| crystal | symmetry | functional | remark | result | expt. |
|---|---|---|---|---|---|
| Be3AlV2O8 | P21/m | r2SCAN+U | the magnetic order is undecided | largest atomic magnetic moment 1.50 μ_B; J_s 0.10 T; ferromagnetic stabilization energy relative to the lowest competing magnetic order -5.3 meV per magnetic atom | - |
| Ba2MnTaO6 | I4/mmm | HSE06 | - | largest atomic magnetic moment 3.31 μ_B; J_s 0.00 T; ferromagnetic stabilization energy relative to the lowest competing magnetic order -8 meV per magnetic atom | - |
| Mn2InF5 | P21 | r2SCAN+U | - | largest atomic magnetic moment 4.26 μ_B; J_s 0.00 T; ferromagnetic stabilization energy relative to the lowest competing magnetic order -13 meV per magnetic atom | - |
| SrFe5OsO11 | Pnma | r2SCAN+U | - | largest atomic magnetic moment 3.93 μ_B; J_s 0.71 T | - |
| Fe2O(PO4) | P4122, #91 | r2SCAN+U | - | largest atomic magnetic moment 3.91 μ_B; J_s 0.00 T; ferromagnetic stabilization energy relative to the lowest competing magnetic order -54 meV per magnetic atom | Fe2O(PO4) (Pnma): ordered moment = 4.22 μB (for Fe, the larger of two iron sites, at 12.1 K) |
| HfMoO4 | P21/c, #14 | r2SCAN+U | the magnetic order is undecided | largest atomic magnetic moment 1.25 μ_B; J_s 0.36 T; ferromagnetic stabilization energy relative to the lowest competing magnetic order 0.0 meV per magnetic atom | - |
| BaCo4Pt2 | P-3, #147 | r2SCAN | the magnetic order is undecided | largest atomic magnetic moment 2.02 μ_B; J_s 0.70 T; magnitude of the spin polarisation of the Fermi-level density of states 55 %; ferromagnetic stabilization energy relative to the lowest competing magnetic order 0.0 meV per magnetic atom | - |
| Mn2CoSi3 | P3, #143 | r2SCAN | the magnetic order is undecided | largest atomic magnetic moment 2.33 μ_B | - |
| Ni2SiO5 | P-1, #2 | r2SCAN+U | the magnetic order is undecided | largest atomic magnetic moment 1.29 μ_B; J_s 0.26 T; magnitude of the spin polarisation of the Fermi-level density of states 100 %; ferromagnetic stabilization energy relative to the lowest competing magnetic order 1 meV per magnetic atom | - |
| CoSbO3 | Pc, #7 | r2SCAN+U+rVV10 | - | largest atomic magnetic moment 2.59 μ_B; J_s 0.00 T; ferromagnetic stabilization energy relative to the lowest competing magnetic order -11 meV per magnetic atom | - |
| CuNi4Se5 | R3m, #160 | r2SCAN+rVV10 | the magnetic order is undecided | largest atomic magnetic moment 0.55 μ_B; J_s 0.00 T; magnitude of the spin polarisation of the Fermi-level density of states 1 % | - |
| LaSc2NbS6 | P-1, #2 | r2SCAN+rVV10 | - | largest atomic magnetic moment 0.21 μ_B; J_s 0.00 T; ferromagnetic stabilization energy relative to the lowest competing magnetic order -262 meV per magnetic atom | - |
| Cr2MnGe | P4/mmm | r2SCAN | - | largest atomic magnetic moment 3.76 μ_B; J_s 0.56 T; magnitude of the spin polarisation of the Fermi-level density of states 8 %; ferromagnetic stabilization energy relative to the lowest competing magnetic order -298.6 meV per magnetic atom | - |
| Gd2NbO5 | Cm, #8 | r2SCAN | - | largest atomic magnetic moment 6.87 μ_B; J_s 0.00 T; ferromagnetic stabilization energy relative to the lowest competing magnetic order -4 meV per magnetic atom | - |
| ReMnGe2 | P21 | r2SCAN | - | largest atomic magnetic moment 3.16 μ_B; J_s 0.00 T; magnitude of the spin polarisation of the Fermi-level density of states 0.00 %; ferromagnetic stabilization energy relative to the lowest competing magnetic order -21 meV per magnetic atom | - |
| IrO(AsO4) | P1 | r2SCAN+rVV10 | - | largest atomic magnetic moment 0.37 μ_B; J_s 0.00 T | - |